formula & space group & case & method & remark & result & measured \\
\hline
W5Co3Pt2 & P4/mmm & - & DFT (PBE) & - & density of states within about 0.2 eV of the Fermi energy 0.664 states/eV per atom & - \\
aluminum oxide Al$_2$O$_3$ & R$\bar{3}$, rhombohedral & - & B3LYP & - & calculated lowest direct bandgap 8.130 eV & Al2O3 (α (sapphire), R-3c): band gap 8.8 eV \\
MnPdNi$_6$ intermetallic & P4/mmm, tetragonal & - & r2SCAN meta-GGA & - & density of states within about 0.2 eV of the Fermi energy 0.932 states/eV per atom; spin polarization near the Fermi level -68.75 %; maximum local spin moment 3.667 μ_B & - \\
TlPbI3 & Pm-3m & at 6 GPa & HSE06 hybrid DFT & - & calculated band gap E$_g$ 1.03 eV & TlPbI3 (Cmcm) at ambient pressure: band gap 2.3 eV \\
InAlN2 & P3m1 & - & PBE0 & - & calculated lowest direct bandgap 2.784 eV & Al0.5In0.5N (alloy, wurtzite, P63mc): optical gap 2.56 eV (film, sputtered on sapphire, degenerate n-type 10^20-10^21 cm-3, Burstein-Moss shifted) \\
potassium silver selenide K$_5$AgSe$_3$ & P$\bar{6}$2m, hexagonal & +0.75% biaxial strain parallel to (0001) & PET-OMat-S (machine-learned potential) & - & V/N 38.4 Å³ per atom & - \\
ordered GaP$_{0.6}$As$_{0.4}$ & I$\bar{4}$m2, tetragonal & - & DFT (PBE) & - & V/N 22.0 Å³ per atom & - \\
ordered Ge$_{2.5}$Si$_{0.5}$N$_4$ & F$\bar{4}$3m, cubic & [111] axis strained uniaxially by +4.5% & DFT (PBEsol) & - & E$_{strained}$ − E$_{unstrained}$ 30.81 meV/atom; uniaxial stress (tension positive) 22.22 GPa & - \\
karrooite (MgTi$_2$O$_5$) & Cmcm, orthorhombic & +1.5% biaxial strain parallel to (001) & GFN1-xTB (tight binding) & - & E$_{strained}$ − E$_{unstrained}$ 3.693 meV/atom; mean in-plane normal stress in the tension-positive convention 3.862 GPa & - \\
HfSi2GeO8 & P-1 & - & DFT (PBEsol) & - & V/N 9.3 Å³ per atom & - \\
NaS & F-43m & - & PET-OMat-S (machine-learned potential) & - & V/N 32.3 Å³ per atom & NaS (R-3m): volume 26.23 Å³/atom (diffraction) \\
F2 N2 Pb1 Si1 & Cmmm, orthorhombic & - & DFT (PBEsol) & - & V/N 11.7 Å³ per atom & - \\
lithium copper nitride Li$_2$CuN & P3m1, trigonal & [11$\bar{2}$0] axis strained uniaxially by +4.5% & PET-MAD-S 1.6 (machine-learned potential) & - & E$_{strained}$ − E$_{unstrained}$ 6.149 meV/atom; uniaxial stress (tension positive) 3.993 GPa & - \\
Ag5 As1 In1 O6 & P312, trigonal & +1.5% biaxial strain parallel to (0001) & DFT (PBEsol) & - & cell length a 5.649 Å; lattice parameter c 6.311 Å; ρ 7.856 g/cc; mean nearest-neighbor separation 2.059 Å; shortest In–neighbor distance in the first coordination shell 2.203 Å; maximum first-shell bond length around indium 2.203 Å & - \\
beta-FeSO$_4$ & - & - & DFT (PBEsol) & - & net spin moment 0.67 μ_B/atom & - \\
C6 Si5 Sn1 & P3m1, trigonal & - & DFT (PBE) & - & direction-averaged hole mass m$_h$ (harmonic mean) 0.623 m_0 & - \\
FeCoNiAl intermetallic & P4mm, tetragonal & [100]–[001] shear strain: +4.5% & DFT (PBEsol) & - & net spin moment 1.09 μ_B/atom & - \\
NaCl-type MgSe & - & - & PET-OMat-S+D3(BJ) (machine-learned potential) & - & V/N 20.0 Å³ per atom & - \\
Ta2GeSi3 & Amm2 & on the lattice of W2GeSi3 & PW91 & - & density of states within about 0.2 eV of the Fermi energy 0.275 states/eV per atom & - \\
CoCuAl2 & P4/mmm & - & SevenNet-l3i5 (machine-learned potential) & doubtful: it relaxed to a cell whose proportions differ from the given one's by over 8% & C44 71.59 GPa & - \\
cobalt nickel silicide CoNi$_2$Si$_6$ & Immm, orthorhombic & -1.5% biaxial strain parallel to (001) & DFT (PBEsol) & - & V/N 12.5 Å³ per atom & - \\
magnesium cadmium mercury telluride Mg$_2$CdHgTe$_4$ & Cm, monoclinic & +2% biaxial strain parallel to (010) & GLLB-SC & - & average electron effective mass 0.14 m_0 & - \\
4H-Ge & - & - & GFN1-xTB (tight binding) & without LO-TO splitting & highest optical phonon frequency at Γ 228 cm⁻¹ & Ge (diamond type, Fd-3m): highest zone-centre phonon 301 cm⁻¹ (Raman scattering) \\
Ge2ZrNbO6 & Pmm2 & - & r2SCAN meta-GGA & - & V/N 13.7 Å³ per atom & - \\
strontium calcium platinum oxide SrCaPt$_3$O$_8$ & R3m, rhombohedral & - & DFT (PBE) & - & E$_{form}$ -1.36 eV/atom & - \\
H3 N1 O6 Sr2 & P$\bar{6}$2m, hexagonal & - & HSE06 hybrid DFT & - & calculated lowest direct bandgap 5.227 eV & - \\
lead tin arsenide PbSnAs$_2$ & R3m, rhombohedral & +1.6% biaxial strain parallel to (0001) & SevenNet-l3i5+D3(BJ) (machine-learned potential) & - & E$_{strained}$ − E$_{unstrained}$ 3.522 meV/atom; mean in-plane normal stress in the tension-positive convention 1.032 GPa & - \\
sodium tantalum sulfide NaTaS$_3$ & R3c, rhombohedral & - & DFT (PBEsol) & doubtful: the cell is unstable against strain in DFT & C11 96.39 GPa; C12 67.22 GPa; C13 45.49 GPa; C33 80.08 GPa; C44 -17.78 GPa & - \\
In2PAs & P-4m2 & +3% uniaxial strain along [100] & HSE06 hybrid DFT & - & calculated lowest direct bandgap 0.317 eV & - \\
bismuth ruthenium oxide BiRuO$_3$ & R3m, rhombohedral & - & DFT (PBE) & - & density of states within about 0.2 eV of the Fermi energy 0.561 states/eV per atom; spin polarization near the Fermi level -3.45 %; maximum local spin moment 0.405 μ_B & - \\
zirconium silicide ZrSi$_2$ & Cmcm, orthorhombic & +3.6% biaxial strain parallel to (001) & PET-OMAD-S (machine-learned potential) & - & E$_{strained}$ − E$_{unstrained}$ 27.40 meV/atom; mean in-plane normal stress in the tension-positive convention 7.300 GPa & - \\
scandium lutetium yttrium oxide ScLuY$_2$O$_6$ & I$\bar{4}$2m, tetragonal & - & r2SCAN meta-GGA & doubtful & direction-averaged hole mass m$_h$ (harmonic mean) 1.310 m_0 & - \\